Computed values

crystal & space group & system & method & remark & result & lab value \\
\hline
ordered Hf$_{0.5}$Ti$_{0.5}$O$_{2}$ & R$\bar{3}$m, rhombohedral & - & DFT-PBEsol & - & calculated E$_{g}$^dir 1.822 eV & - \\
AlAsBN & P$\bar{6}$m2, hexagonal & - & PBE+D3(BJ) & - & E$_{form}$ -0.17 eV per atom & - \\
Si$_{4}$TaTi & F222, orthorhombic & with the lattice vectors of ZrTiSi$_{4}$ & DFT-r2SCAN & - & mean density of states in a window of roughly ±0.2 eV centred on E$_{F}$ 0.269 states/eV per atom & - \\
AlGaZn & P4mm, tetragonal & - & DFT-r2SCAN & doubtful: it includes the strain energy of another functional's geometry & E$_{form}$ 0.11 eV per atom & - \\
AsMg$_{2}$RbS & I$\bar{4}$m2, tetragonal & - & mBJ+SOC & - & conduction-band effective mass 0.27 m0 & - \\
Al$_{2}$Cu$_{5}$Pt & R$\bar{3}$m, rhombohedral & - & EAM (force field) & - & mean atomic volume 12.9 Å^3/atom & - \\
HfSSe & - & sheet & DFT (LDA) & - & calculated bandgap 0.52 eV & - \\
NaH & Fm-3m & - & rSCAN & - & E$_{form}$ -0.28 eV per atom & formation enthalpy -56.275 kJ/mol (298.15 K) \\
ZnSnSSe & P4/mmm & - & PET-MAD-S 1.6 (machine-learned potential) & - & G$_{Hill}$ 29.36 GPa; Young's modulus (Voigt–Reuss–Hill average) 76.36 GPa; C$_{11}$ 111.3 GPa; C$_{12}$ 59.30 GPa; C$_{13}$ 33.04 GPa; C$_{33}$ 104.7 GPa & - \\
AsBaBiMn & I4/mmm, tetragonal & - & DFT (LDA) & - & largest on-site spin moment 3.671 Bohr magnetons & - \\
Ga$_{3}$La & Pm$\bar{3}$m, cubic & - & DFT-r2SCAN & - & VRH Poisson's ratio 0.254; polycrystalline longitudinal sound velocity 4.099 km/s; v$_{t}$ (polycrystal) 2.354 km/s; θ$_{D}$ from elastic constants 277.9 K & - \\
SnS2 & - & sheet & DFT-r2SCAN & - & electron affinity (EA) 5.58 eV & - \\
Pb2HfTiO6 & Fm-3m & - & DFT (LDA) & - & E$_{form}$ -2.75 eV per atom & - \\
2H-NbS2 & P63/mmc & at 6 GPa & rev-vdW-DF2 & - & mean atomic volume 17.7 Å^3/atom & - \\
CuInSn & I4mm, tetragonal & - & PET-OMat-S (machine-learned potential) & - & mean atomic volume 21.4 Å^3/atom & - \\
TaMoO4 & Cmmm & - & revPBE & doubtful: the cell isn't fully relaxed & magnetization M 0.26 μB per atom & - \\
CoTiSn & P63/mmc & - & PET-OMAD-S (machine-learned potential) & - & mean atomic volume 15.0 Å^3/atom & CoTiSn (F-43m): volume 17.97 Å³/atom (diffraction) \\
NbS$_{6}$W$_{2}$ & - & free-standing 2D crystal, uniaxial ε = -1.2% along the shortest lattice translation & GFN1-xTB (tight binding) & - & mean density of states in a window of roughly ±0.2 eV centred on E$_{F}$ 0.649 states/eV per atom; ΔE vs. the undeformed cell 1.342 meV/atom; 2D uniaxial stress σ (positive in tension) -1.102 N/m & - \\
S$_{2}$SeTi$_{3}$ & P$\bar{6}$m2, hexagonal & uniaxially strained by +1% along [0001] & DFT-PBE & doubtful & mean density of states in a window of roughly ±0.2 eV centred on E$_{F}$ 0.217 states/eV per atom & - \\
ZnS & P6222 & - & DFT-PBEsol & - & static dielectric constant ε$_{0}$ 15.4 & ZnS (phase not stated): static permittivity 8.32 \\
CoNiSi$_{4}$ & P4/mmm, tetragonal & uniaxially strained by -2% along [001] & DFT-PBEsol & - & mean density of states in a window of roughly ±0.2 eV centred on E$_{F}$ 0.184 states/eV per atom & - \\
barium sulfate & Cmcm, orthorhombic & - & DFT-PBEsol & without LO-TO splitting & highest Γ-point phonon frequency 1077 cm⁻¹ & BaSO4 (Pnma): highest zone-centre phonon 1167 cm⁻¹ (Raman) \\
M'-LuTaO4 & P2/c & +1.5% uniaxial strain along [010], other dimensions held & DFT-PBEsol & - & harmonic mean of the directional hole effective masses 1.747 m0; ΔE vs. the undeformed cell 0.909 meV/atom; uniaxial stress (+ tensile, − compressive) 2.032 GPa & - \\
ordered Si$_{2}$Ge$_{0.5}$Sn$_{0.5}$C & Pm, monoclinic & (100) in-plane biaxial strain of +1.5% & DFT-PBEsol & - & longest Sn–X distance (X = first-shell neighbor) 2.226 Å & - \\
AlS & - & sheet & DFT-r2SCAN & - & lowest ω$_{opt}$(Γ) (< 0 if imaginary) 89.57 cm⁻¹ & - \\
ordered Mg$_{0.25}$Zn$_{0.75}$O & P3m1, trigonal & uniaxially strained by -2% along [0001] & DFT-PBEsol & - & unit-cell parameter a 3.273 Å; cell parameter along the c axis 10.16 Å; crystal density 5.013 g cm⁻³; average nearest-neighbor distance ⟨d$_{NN}$⟩ 1.970 Å; shortest Mg–neighbor distance in the first coordination shell 1.961 Å; longest Mg–X distance (X = first-shell neighbor) 1.979 Å & - \\
Au$_{5}$Ba & P6/mmm, hexagonal & uniaxially strained by +4.5% along [1$\bar{1}$00] & PBEsol+SOC & doubtful: the k-mesh, or the interpolation on it, may be too coarse & mean density of states in a window of roughly ±0.2 eV centred on E$_{F}$ 0.426 states/eV per atom & - \\
ordered Si$_{0.375}$Ge$_{0.625}$ & Cm, monoclinic & - & RPBE & doubtful: it includes the strain energy of another functional's geometry & E$_{form}$ 0.04 eV per atom & - \\
HfN$_{2}$VZr$_{2}$ & Amm2, orthorhombic & - & SevenNet-l3i5 (machine-learned potential) & - & mean atomic volume 14.6 Å^3/atom & - \\
ordered InTe$_{0.5}$Se$_{0.25}$S$_{0.25}$ & P3m1, trigonal & - & PBEsol+D3(BJ) & - & calculated bandgap 0.16 eV & - \\
ordered Ga$_{0.5}$Al$_{0.5}$Sb & Ima2, orthorhombic & - & MACE-MPA-0 (machine-learned potential) & - & mean atomic volume 29.9 Å^3/atom & - \\
CoNi3Si8 & I4/mmm & - & rev-vdW-DF2 & doubtful: it includes the strain energy of another functional's geometry & total energy with respect to the P4/mmm-ordered phase -4.405 meV/atom & - \\